Q: What does vdW-DF2 give for KPrS2 in R-3m (+1.6% biaxial strain in the (0001) plane)?
A: The spin polarisation near the Fermi level is 100 % and the largest spin moment on one atom is 1.932 μB.

Q: What does r²SCAN give for Mn2Ni3 in R-3m (-2.4% biaxial strain in the (10-10) plane)?
A: The spin polarisation near the Fermi level is -38.11 %.

Q: What does TASK give for Al2CuInO5 in P3m1 (on the lattice of Sc2CuInO5) (remark: doubtful)?
A: The spin polarisation near the Fermi level is -56.25 %.

Q: What does r²SCAN give for Ta2Ag9Ni in I4/mmm (I4/mmm order with 67% unlike pairs)?
A: The spin polarisation near the Fermi level is 27.03 % and the largest spin moment on one atom is 1.584 μB.

Q: What does WC give for MnCr6Al6 in Immm (on the lattice of MnCr6Ga6) (remark: doubtful)?
A: The spin polarisation near the Fermi level is 9.41 %.

Task: estimate the r²SCAN result for BaMoF6 in R-3 (+2.25% shear strain between [11-20] and [0001]).
Answer: spin polarisation near the Fermi level 100 % and largest spin moment on one atom 1.742 μB

Task: estimate the r²SCAN result for CoPt7 in Fm-3m (-1% biaxial strain in the (001) plane).
Answer: spin polarisation near the Fermi level -15.24 %, largest spin moment on one atom 2.358 μB, orbital moment of the most magnetic element 0.041 μB, energy relative to the unstrained cell 3.010 meV/atom and mean in-plane stress, positive in tension -3.317 GPa

Task: estimate the GGA-PBEsol result for Co4In3Ge in P4/mmm (at 10 GPa).
Answer: spin polarisation near the Fermi level 0.49 %

Task: estimate the SOGGA result for Hf3FeIr2 in P4/mmm (+2.4% biaxial strain in the (001) plane).
Answer: spin polarisation near the Fermi level 20.26 %, largest spin moment on one atom 0.855 μB, energy relative to the unstrained cell 14.68 meV/atom and mean in-plane stress, positive in tension 7.303 GPa

Q: What does GGA-PBEsol give for VHg in P2_1/m (on the lattice of VAu)?
A: The spin polarisation near the Fermi level is -2.75 % and the largest spin moment on one atom is 0.077 μB.

Q: What does DFT-LDA give for CoPt3Al2 in P4mm (remark: doubtful)?
A: The spin polarisation near the Fermi level is -27.38 % and the largest spin moment on one atom is 0.390 μB.

Task: estimate the SCAN+rVV10 result for VPt3Se6Te2 in P3m1 (+2% uniaxial strain along [11-20]).
Answer: spin polarisation near the Fermi level 42.31 % and largest spin moment on one atom 1.866 μB

Task: estimate the HSE result for EuCa6 in R-3 (-1.2% biaxial strain in the (0001) plane).
Answer: spin polarisation near the Fermi level 21.72 % and largest spin moment on one atom 7.332 μB

Task: estimate the DFT-LDA result for GaCoF6 in R-3.
Answer: spin polarisation near the Fermi level -99.96 % and largest spin moment on one atom 3.050 μB

Q: What does HSE03 give for Ni2Cu4Al in R3m (-2.4% biaxial strain in the (0001) plane, other dimensions held) (remark: doubtful)?
A: The spin polarisation near the Fermi level is -14.24 % and the largest spin moment on one atom is 1.045 μB.

Q: What does GGA-PBEsol give for CeIr3B in Pm-3m?
A: The spin polarisation near the Fermi level is 38.55 %, the shear modulus (Hill average) is 60.33 GPa, the Young's modulus (Hill average) is 167.1 GPa, the elastic constant C11 is 387.0 GPa, the elastic constant C12 is 168.4 GPa and the elastic constant C44 is 39.61 GPa.

Q: What does r²SCAN give for iron(III) antimonate in I4_1md (on the lattice of FeBiO4) (remark: doubtful: two programs disagree under PBEsol)?
A: The spin polarisation near the Fermi level is -3.32 %.

Q: What does DFT-LDA give for CoNiCl6 in P-31m (+1% uniaxial strain along [0001])?
A: The spin polarisation near the Fermi level is 89.72 % and the largest spin moment on one atom is 0.715 μB.

Task: estimate the mBEEF result for Y2TiPd6 in P6/mmm.
Answer: spin polarisation near the Fermi level 23.31 %

Q: What does r²SCAN give for CoPd5 in Cmmm (at 2.5 GPa)?
A: The spin polarisation near the Fermi level is -47.37 % and the largest spin moment on one atom is 2.334 μB.

Q: What does GGA-PBEsol give for Fe2ZrSn2 in I4/mmm?
A: The spin polarisation near the Fermi level is -45.22 % and the largest spin moment on one atom is 2.420 μB.

Task: estimate the mBEEF result for MoReTe4 in P-6m2.
Answer: spin polarisation near the Fermi level 53.24 % and largest spin moment on one atom 0.781 μB

Experiment gives CoNi3 (alloy, Fm-3m) an ordered moment of 1.9 μB (for Co, neutron diffuse scattering).
Q: What does r2SCAN+rVV10 give for L12 CoNi3 in Pm-3m?
A: The spin polarisation near the Fermi level is -81.38 % and the largest spin moment on one atom is 1.992 μB.

Q: What does r²SCAN give for CaAu3Ni2 in P6/mmm (on the lattice of BaAu3Ni2)?
A: The spin polarisation near the Fermi level is -43.46 %, the shear modulus (Hill average) is 32.92 GPa, the Young's modulus (Hill average) is 87.27 GPa, the elastic constant C11 is 104.5 GPa, the elastic constant C12 is 59.79 GPa and the elastic constant C13 is 68.93 GPa.

Task: estimate the MS-B86bl result for MnRu5Si4 in P4/mmm (remark: not the ground state; doubtful).
Answer: spin polarisation near the Fermi level 63.94 %

Task: estimate the GGA-PBEsol result for Y3MoS6 in R-3 (remark: not the ground state).
Answer: spin polarisation near the Fermi level 31.49 % and largest spin moment on one atom 1.581 μB

Task: estimate the GGA-PBEsol result for A-cerous oxide.
Answer: spin polarisation near the Fermi level 93.31 % and largest spin moment on one atom 0.888 μB

Q: What does r²SCAN give for FeCo2Ga3 in P4/mmm (+1% biaxial strain in the (001) plane)?
A: The spin polarisation near the Fermi level is -10.53 % and the largest spin moment on one atom is 1.955 μB.

Task: estimate the r²SCAN result for Co6AlGaSi4 in P6/mmm (remark: doubtful).
Answer: spin polarisation near the Fermi level -40.05 %

Task: estimate the r2SCAN+D3(BJ) result for V2Sn3S6Se4 in P3m1 (+3% uniaxial strain along [11-20], other dimensions held).
Answer: spin polarisation near the Fermi level 67.41 %, largest spin moment on one atom 1.369 μB, energy relative to the unstrained cell 1.528 meV/atom and uniaxial stress, positive in tension 2.477 GPa

Q: What does r2SCAN+D3(BJ) give for ZrTaVMoS8 in Pmm2?
A: The spin polarisation near the Fermi level is 32.45 %.

Q: What does WC give for PuIn2 in Fd-3m?
A: The spin polarisation near the Fermi level is 81.33 % and the largest spin moment on one atom is 5.207 μB.